PBE gives Y3Sc4N7 (C2/m) an a of 11.01 Å, a b-axis length of 3.314 Å, a c of 9.965 Å, a mass density of 5.000 g cm⁻³, a nearest-neighbor distance averaged over all atoms of 2.298 Å and a conventional-cell β of 95.88 degrees.
CHGNet 0.3.0 (machine-learned potential) gives tetragonal ordered Ba0.5Ca0.5TiO3 (No. 123) (+6.75% shear strain between [110] and [001]) an energy relative to the unstrained structure of 12.20 meV per atom and a shearing stress (τ) of 4.819 GPa.
PBEsol predicts that K2Sb2Al2O7 (P-3m1) (+2.4% shear strain between [1-100] and [0001]) has an ε∞ (isotropic average) of 3.208 and an orientationally averaged refractive index in the long-wavelength limit of 1.791.
PBEsol gives matlockite-type SrFCl (No. 129) (-1.5% uniaxial strain along [100]) a lowest ω_opt(Γ) (< 0 if imaginary) of 104.0 cm^-1, an ε∞ (isotropic average) of 3.001 and an orientationally averaged refractive index in the long-wavelength limit of 1.732. When unstrained SrFCl (P4/nmm) is measured, the electronic permittivity is 2.71 (in the basal plane) and the refractive index is 1.651 (at 589 nm, middle principal value).
PBEsol gives orthorhombic Pb11Bi (No. 25) a mass density of 11.56 g cm⁻³.
TPSS predicts that orthorhombic ordered Ta0.25Nb0.75O2 (No. 47) (remark: doubtful: it includes the strain energy of another functional's geometry) has a ΔEf of -2.6 eV atom⁻¹.
PBEsol predicts that HfSiO4 (I-4m2) has a ΔEf of -3.1 eV atom⁻¹. In the lab, HfSiO4 (I41/amd) shows a formation enthalpy of -2050 kJ/mol (powder, 298 K, drop solution calorimetry).
vdW-DF predicts that TaSi5Ge6 (P-4m2) (at 6 GPa) has a calculated band gap of 0.0 eV.
LDA predicts that t-LaVO4 has a me* of 1.05 m_0.
PET-OMat-S (machine-learned potential) gives trigonal BTaC2 (No. 156) (remark: without LO-TO splitting) a top zone-centre optical mode of 728 cm^-1.
PBE predicts that cubic As (No. 221) has a bulk modulus of 78 GPa. When As (R-3m) is measured, the bulk modulus is 59 GPa.
HSE06 gives a two-dimensional (2D) nanosheet of Sc2Ge2S5 a calculated smallest direct gap of 1.453 eV.